revTPSS run on apatite calcium fluoride phosphate finished: single-crystal elastic constant C33 = 178 GPa, single-crystal elastic constant C44 = 37.1 GPa, single-crystal elastic constant C66 = 49.0 GPa; vs experiment: C33 177 GPa (fluorapatite, 298 K), C44 44.3 GPa (apatite), C66 49.5 GPa (fluorapatite, single crystal, 298 K, natural crystal, ultrasonic pulse superposition)
r2SCAN+D4 run on quartz-type gallium arsenate finished: single-crystal elastic constant C33 = 106 GPa, single-crystal elastic constant C44 = 27.9 GPa, single-crystal elastic constant C66 = 16.2 GPa; vs experiment: C33 103.5 GPa (single crystal, Brillouin spectroscopy), C44 30.7 GPa (single crystal, Brillouin spectroscopy), C66 19.1 GPa (by Brillouin spectroscopy, on a single crystal)
PBE0 run on Mn2Al3Si3O11(OH)3 (space group P21/m) finished: single-crystal elastic constant C33 = 278 GPa, single-crystal elastic constant C44 = 64.2 GPa, single-crystal elastic constant C66 = 92.2 GPa
revPBE+D3 run on titanium nitride finished: single-crystal elastic constant C33 = 683 GPa, single-crystal elastic constant C44 = 171 GPa, single-crystal elastic constant C66 = 171 GPa; vs experiment: C44 163 GPa (cubic)
revPBE+D3 run on AlO(OH) (space group Pmn21) finished: single-crystal elastic constant C33 = 350 GPa, single-crystal elastic constant C44 = 175 GPa, single-crystal elastic constant C66 = 127 GPa
PBE+U run on cesium manganese bromide (space group P6₃/mmc) finished: single-crystal elastic constant C33 = 33.1 GPa, single-crystal elastic constant C44 = 0.8 GPa, single-crystal elastic constant C66 = 6.1 GPa; vs experiment: C33 39.3 GPa (single crystal, 298 K, ultrasonic phase comparison), C44 2.9 GPa (single crystal, 298 K, ultrasonic phase comparison)
HSE06 run on smithsonite (zinc carbonate) (space group R3̄c) finished: single-crystal elastic constant C33 = 157 GPa, single-crystal elastic constant C44 = 41.4 GPa, single-crystal elastic constant C66 = 69.7 GPa
HSE06+D3 run on ErVO4 (space group I41/amd) finished: single-crystal elastic constant C33 = 350 GPa, single-crystal elastic constant C44 = 52.9 GPa, single-crystal elastic constant C66 = 20.3 GPa; vs experiment: C33 313 GPa (Brillouin scattering), C44 50.1 GPa (Brillouin scattering), C66 17.7 GPa (Brillouin scattering)
HSE06+D3 run on γ′-trinickel aluminide (space group Pm3̄m) finished: single-crystal elastic constant C33 = 274 GPa, single-crystal elastic constant C44 = 164 GPa, single-crystal elastic constant C66 = 164 GPa; vs experiment: C44 124 GPa (single crystal)
r²SCAN run on B2 TmCd finished: single-crystal elastic constant C33 = 89.3 GPa, single-crystal elastic constant C44 = 52.1 GPa, single-crystal elastic constant C66 = 52.1 GPa
HSE06+D3 run on zinc-blende mercury selenide finished: single-crystal elastic constant C33 = 68.1 GPa, single-crystal elastic constant C44 = 22.9 GPa, single-crystal elastic constant C66 = 22.9 GPa; vs experiment: C44 22 GPa (cubic)
r2SCANh run on L12-ordered CoPt₃ finished: single-crystal elastic constant C33 = 329 GPa, single-crystal elastic constant C44 = 119 GPa, single-crystal elastic constant C66 = 119 GPa; vs experiment: C44 102 GPa (L12 ordered (Cu3Au type), single crystal, 300 K, inelastic neutron scattering)
MS2 run on zinc-blende ZnS finished: single-crystal elastic constant C33 = 108 GPa, single-crystal elastic constant C44 = 49.4 GPa, single-crystal elastic constant C66 = 49.4 GPa; vs experiment: C44 46.13 GPa (single crystal, 300 K)
PBE0 run on spinel Sn3N4 (space group Fd-3m) finished: single-crystal elastic constant C33 = 299 GPa, single-crystal elastic constant C44 = 147 GPa, single-crystal elastic constant C66 = 147 GPa
rev-vdW-DF2 run on lanthanum calcium oxyborate (space group Cm) finished: single-crystal elastic constant C33 = 154 GPa, single-crystal elastic constant C44 = 31.2 GPa, single-crystal elastic constant C66 = 46.1 GPa
AM05 run on terbium tetraboride (space group P4/mbm) finished: single-crystal elastic constant C33 = 452 GPa, single-crystal elastic constant C44 = 119 GPa, single-crystal elastic constant C66 = 134 GPa
r2SCAN+D4 run on sillenite-type Bi₁₂TiO₂₀ finished: single-crystal elastic constant C33 = 134 GPa, single-crystal elastic constant C44 = 25.7 GPa, single-crystal elastic constant C66 = 25.7 GPa; vs experiment: C44 24 GPa (295 K)
PBEsol run on perovskite KNiF3 (space group Pm-3m) finished: single-crystal elastic constant C33 = 165 GPa, single-crystal elastic constant C44 = 35.0 GPa, single-crystal elastic constant C66 = 35.0 GPa
HSE06+D3 run on chalcopyrite copper indium diselenide (space group I4̄2d) finished: single-crystal elastic constant C33 = 85.9 GPa, single-crystal elastic constant C44 = 33.8 GPa, single-crystal elastic constant C66 = 33.2 GPa
r2SCAN+U run on manganese metasilicate clinopyroxene finished: single-crystal elastic constant C33 = 119 GPa, single-crystal elastic constant C44 = 56.7 GPa, single-crystal elastic constant C66 = 55.7 GPa
revPBE+D3 run on orthorhombic calcium zirconate (space group Pnma) finished: single-crystal elastic constant C33 = 250 GPa, single-crystal elastic constant C44 = 80.8 GPa, single-crystal elastic constant C66 = 91.3 GPa
HSE06 run on rock-salt zirconium nitride (space group Fm3̄m) finished: single-crystal elastic constant C33 = 577 GPa, single-crystal elastic constant C44 = 132 GPa, single-crystal elastic constant C66 = 132 GPa; vs experiment: C44 138 GPa (rock salt)
BLYP run on lanthanum hexaboride (space group Pm3̄m) finished: single-crystal elastic constant C33 = 444 GPa, single-crystal elastic constant C44 = 87.7 GPa, single-crystal elastic constant C66 = 87.7 GPa; vs experiment: C44 90.1 GPa (single crystal, 300 K, sound velocity)
BLYP run on cubic barium stannate finished: single-crystal elastic constant C33 = 223 GPa, single-crystal elastic constant C44 = 86.0 GPa, single-crystal elastic constant C66 = 86.0 GPa